First-principles data

Co2PdAl3 in P4/mmm by AM05 → C33 238.7 GPa, C44 123.6 GPa, VRH Poisson's ratio 0.273, aggregate compressional wave velocity VP 6.761 km/s, polycrystalline shear wave velocity 3.778 km/s, Debye temperature derived from elastic moduli 544.0 K
MnAgZnIn in No. 99, -2.25% [110] uniaxial strain by PET-OMat-S (machine-learned potential) (remark: doubtful: it relaxed to a cell whose proportions differ from the given one's by over 8%) → lowest q = 0 optical phonon frequency ν_opt (minus sign if imaginary) 63.11 cm^-1
La4RuIrAg2 in Pm by vdW-DF-C09 → cell volume per atom 25.0 Å3/atom
3R-CuAlO2, (10-10)-plane biaxial strain: +3%, cell clamped out of plane by LDA → total (electronic + ionic) dielectric constant 9.9; vs measured: unstrained CuAlO2 (R-3m): static permittivity 9.3 (single crystal, in the basal plane, infrared reflectance and fringe fit)
Sr3Cr2O6 in No. 139 by PET-OMat-S (machine-learned potential) → bulk modulus K 113 GPa
Nb4CuAl in No. 97 by PBEsol → cell volume per atom 16.3 Å3/atom
RbNa2BN2 in No. 139, lattice parameters set to KNa2BN2 values by HSE06 → calculated min. direct gap 3.933 eV
Y2SiSe in No. 123 by PBEsol → bulk modulus K 79 GPa
Y2In2AlN5 in No. 166 by PBEsol → C13 97.75 GPa, C33 347.3 GPa, C44 88.66 GPa, VRH Poisson's ratio 0.289, aggregate compressional wave velocity VP 6.698 km/s, polycrystalline shear wave velocity 3.648 km/s
Cu4SnPbTe6 in No. 8 by HSEsol+SOC → cell volume per atom 28.3 Å3/atom
SrLaPt2As2 in No. 164 by vdW-DF3-opt2 → cell volume per atom 23.0 Å3/atom
MoCu2Al in No. 99 by LDA → density of states within about 0.2 eV of the Fermi energy 0.383 states/eV per atom, Fermi velocity averaged over the Fermi surface 5.345 10⁵ m/s
Heusler LiAg2In in No. 225 by PBEsol → cell volume per atom 17.2 Å3/atom; vs measured: volume 17.72 Å³/atom (diffraction)
ZrTiSe2S2 in P2/m by LDA (remark: doubtful: it includes the strain energy of another functional's geometry) → formation energy referenced to the P2/m phases of ZrTiS4 and ZrTiSe4 10.01 meV/atom
Al2Hf2O7 in No. 12 by BLYP → average electron effective mass 0.67 m_0
Ga3AlAsSb3 in No. 156, -1% [11-20] uniaxial strain by r2SCAN → lowest q = 0 optical phonon frequency ν_opt (minus sign if imaginary) 40.09 cm^-1
Mg5NbO6 in C2/m by SevenNet-l3i5 (machine-learned potential) → lowest q = 0 optical phonon frequency ν_opt (minus sign if imaginary) 158.4 cm^-1
Cu3Au-type TaIr3, P = 6 GPa by LDA → cell volume per atom 14.2 Å3/atom; vs measured: TaIr3 (Pm-3m) at ambient pressure: volume 14.70 Å³/atom (diffraction)
MgGa4As4Se in No. 160 by PET-OMAD-S+D3(BJ) (machine-learned potential) → bulk modulus K 65 GPa
HfCu4ZnAl2 in No. 123 by LDA → density of states within about 0.2 eV of the Fermi energy 0.302 states/eV per atom
ZrNiAl-type LaPdSn, +4.5% [11-20] uniaxial strain by PBEsol → cell volume per atom 23.6 Å3/atom
Ru2Ir3Ag in No. 123 by PBEsol → density of states within about 0.2 eV of the Fermi energy 0.815 states/eV per atom, G_Hill 158.7 GPa, polycrystalline Young's modulus (Hill) 403.0 GPa, C11 617.0 GPa, C12 110.5 GPa, C13 194.8 GPa
LiO in No. 136, P = 6 GPa by r2SCAN (remark: doubtful: two programs disagree under PBEsol) → cell length c 3.497 angstrom
Si4As7N in R3 by r2SCAN → mass density 5.310 g/cm³, average nearest-neighbour interatomic distance 2.240 angstrom, lattice parameter a 8.294 angstrom, cell length c 10.25 angstrom, average nearest-neighbor distance for nitrogen atoms 1.973 angstrom, average nearest-neighbor distance for arsenic atoms 2.359 angstrom
YCoAl2 in No. 63, +1% [100] uniaxial strain by r2SCAN → distance from Al to its farthest first-shell neighbor 2.774 angstrom, mean strain normal to the load axis -0.349 %
In4N2PSb in No. 156, (0001)-plane biaxial strain: -2% by r²SCAN+D3(BJ)-ATM (remark: doubtful) → strain energy per atom 6.234 meV/atom
VTe2 in No. 186 by PBEsol (remark: doubtful: it includes the strain energy of another functional's geometry) → enthalpy of formation -0.25 eV atom⁻¹
CsAlSe2 in No. 15 by r²SCAN+D3(BJ)-ATM → average electron effective mass 0.29 m_0
Nb2N in No. 58 by r²SCAN+SOC → cell volume per atom 13.5 Å3/atom
ScHfCu2 in I4/mmm by r2SCAN → enthalpy of formation -0.17 eV atom⁻¹
HfRuRhAl in No. 216 by PBEsol+DMFT → max. long-lived d moment (PM state) 0.027 Bohr magnetons, largest instantaneous d-electron local moment 1.407 Bohr magnetons, mass enhancement m*/m 1.094
Ti3Mo2Cu in No. 123 by LDA → cell volume per atom 14.5 Å3/atom